## Ge5Si3 (P3m1)
rev-vdW-DF2 results
energy of formation: 0.05 eV per atom

## PdAuPb4 (I422)
GGA-PBE results
density of states within about 0.4 eV of the Fermi level: 0.466 states/eV per atom

## magnesium metasilicate (MgSiO3) (C2/m)
MACE-MPA-0+D3(BJ) (machine-learned potential) results
volume: 9.2 Å³ per atom
measured: MgSiO3 (Pbca): volume 10.41 Å³/atom (diffraction)

## SnSiC2 (P63mc)
GGA-PBE results
lowest optical phonon at the zone centre (negative if imaginary): 81.46 cm⁻¹
mean electronic relative permittivity: 8.443

## γ-TeO2 (P212121), (010) surface, 5.1 Å film
HSE06@PBE results
theoretical smallest direct gap: 4.548 eV
measured: bulk TeO2 (alpha-TeO2 (paratellurite), P41212): smallest direct gap 3.79 eV (powder, diffuse reflectance spectroscopy)

## W2MoPtTe8 (Pm)
r²SCAN+D3(BJ) results
theoretical band gap: 0.00 eV

## Ti4Al2CN (P-3m1), (11-20) surface, 7.6 Å film
GGA-PBE results
work function: 3.26 eV

## Si7C3 (Cm)
GGA-PBE results
density of states within about 0.4 eV of the Fermi level: 0.209 states/eV per atom

## Bi2Sb4Te9 (C2/m), sheet, 2 layers
LDA results
ionization potential: 5.03 eV

## fluorite-type PtIn2
GGA-PBEsol results
volume: 21.9 Å³ per atom
measured: volume 21.48 Å³/atom (diffraction)

## AlCu, (11-20) film, about 8 Å thick ({110} on the underlying cubic axes), with Rh for the outermost Cu
GGA-PBEsol results
work function: 4.58 eV

## hcp palladium (P63/mmc), (10-10) face, 19.2 Å film
GGA-PBE results
density of states within about 0.2 eV of the Fermi level: 2.319 states/eV per atom

## RhCuAl2 (C2/m), (010) face, 8.6 Å film
GGA-PBEsol results
work function: 4.32 eV

## vanadium disulfide (VS2) (P-3m1), sheet, 5 layers
LDA results
work function: 5.78 eV

## WMoSeTe2S (P3m1)
r²SCAN+rVV10 results
energy of formation: -0.47 eV per atom

## La2OS2 (Pnma), (010) surface, 8.1 Å film
GGA-PBEsol results
electron affinity: 2.16 eV